Simulation summary

hexagonal ZnTe (P63mc)
functional: HSE06
calculated E_g: 2.29 eV
observed: ZnTe (P63mc): band gap = 2.3 eV (nanostructure, micro-photoluminescence of single nanowires at room temperature)

tetragonal Zr2Al (I4/mcm), ε_biax = +0.8% in the (001) plane
functional: PBE
calculated E_g: 0.00 eV
observed: unstrained Zr2Al (phase not stated): band gap = 0 eV (metallic, no gap)

2H-ZnSe
functional: HSE06@PBE
calculated E_g: 2.43 eV
observed: band gap = 2.8 eV (wurtzite, 0 K, direct)

orthorhombic KTlAl2F8 (Cmmm), ε_biax = +1% in the (001) plane
functional: HSE06@PBE
calculated E_g: 6.37 eV